{"compound": "monoclinic ZrSnPtSe6", "space_group": "Cm", "method": "rVV10", "average volume per atom [Å³ per atom]": 25.0}
{"compound": "monoclinic HfZrSi4C6", "space_group": "Cm", "method": "HISS", "average volume per atom [Å³ per atom]": 11.9}
{"compound": "orthorhombic W2V3", "space_group": "Fmmm", "method": "r2SCAN-L", "average volume per atom [Å³ per atom]": 14.5}
{"compound": "rhombohedral NiPtF6", "space_group": "R-3", "method": "hybrid DFT (HSE06)", "average volume per atom [Å³ per atom]": 12.6, "experiment": "volume = 12.00 Å³/atom (diffraction)"}
{"compound": "orthorhombic chromium tetraboride (CrB4)", "space_group": "Immm", "system": "(001) plane strained biaxially by -0.8%", "method": "DFT (r2SCAN)", "average volume per atom [Å³ per atom]": 7.3, "experiment": "unstrained CrB4 (Immm): volume = 7.45 Å³/atom (diffraction)"}
{"compound": "rhombohedral H6O2ICl", "space_group": "R3m", "system": "(0001) plane strained biaxially by -3%", "method": "rVV10", "average volume per atom [Å³ per atom]": 13.7}
{"compound": "cubic Lu3Zr", "space_group": "Pm-3m", "method": "rev-vdW-DF2", "average volume per atom [Å³ per atom]": 26.0}
{"compound": "orthorhombic GaAlIn2SbAs3", "space_group": "Pmm2", "method": "OFR2", "average volume per atom [Å³ per atom]": 26.6}
{"compound": "HfRhPdZn", "space_group": "I-4m2", "method": "DFT-PBEsol", "average volume per atom [Å³ per atom]": 15.2}
{"compound": "trigonal In4Ga2Sb3As3", "space_group": "P3m1", "method": "vdW-DF3-opt2", "average volume per atom [Å³ per atom]": 30.2}
{"compound": "Cu2Sb-type manganese aluminum germanide", "space_group": "P4/nmm", "system": "[001] axis strained uniaxially by +2%", "method": "hybrid DFT (HSE06)", "remark": "doubtful", "average volume per atom [Å³ per atom]": 16.7, "experiment": "unstrained MnAlGe (P4/nmm): volume = 15.15 Å³/atom (diffraction)"}
{"compound": "orthorhombic Mo4IrPt3", "space_group": "Amm2", "method": "hybrid DFT (HSE06)", "average volume per atom [Å³ per atom]": 14.8}
{"compound": "ilmenite-type magnesium metagermanate", "system": "[0001] axis strained uniaxially by -3%", "method": "rigid-ion Morse (force field)", "average volume per atom [Å³ per atom]": 9.7, "experiment": "unstrained MgGeO3 (R-3): volume = 9.67 Å³/atom (diffraction)"}
{"compound": "trigonal Al4PSb3", "space_group": "P3m1", "method": "PET-OMat-S (machine-learned potential)", "average volume per atom [Å³ per atom]": 27.7}
{"compound": "LaPdTe", "space_group": "P-6m2", "method": "SG4", "average volume per atom [Å³ per atom]": 24.3}
{"compound": "orthorhombic Ti2PtPd", "space_group": "Cmmm", "method": "DFT (r2SCAN)", "average volume per atom [Å³ per atom]": 15.3}
{"compound": "cubic RhNiAs", "space_group": "F-43m", "method": "PET-OMat-S (machine-learned potential)", "average volume per atom [Å³ per atom]": 14.7, "experiment": "RhNiAs (P4/nmm): volume = 12.93 Å³/atom (diffraction)"}
{"compound": "tetragonal BaLa2YRu", "space_group": "P4/mmm", "method": "DFT-PBEsol", "average volume per atom [Å³ per atom]": 34.5}
{"compound": "Be3HgTe4", "space_group": "P-43m", "method": "DFT-PBEsol", "average volume per atom [Å³ per atom]": 24.9}
{"compound": "trigonal hafnium molybdate (HfMo2O8)", "space_group": "P-3m1", "method": "vdW-DF2", "average volume per atom [Å³ per atom]": 17.2}
{"compound": "cubic nickel monoaluminide (NiAl)", "space_group": "P2_13", "method": "DFT (LDA)", "average volume per atom [Å³ per atom]": 11.6, "experiment": "NiAl (Pm-3m): volume = 11.96 Å³/atom (diffraction)"}
{"compound": "monoclinic Al2PAs", "space_group": "P2_1/m", "method": "DFT (r2SCAN)", "average volume per atom [Å³ per atom]": 22.4}
{"compound": "Sn2HfGeN4", "space_group": "Cm", "method": "OFR2", "average volume per atom [Å³ per atom]": 15.2}
{"compound": "tetragonal Cs2GeF2Cl4", "space_group": "I4/mmm", "system": "(001) plane strained biaxially by +1%", "method": "DFT (LDA)", "average volume per atom [Å³ per atom]": 25.4}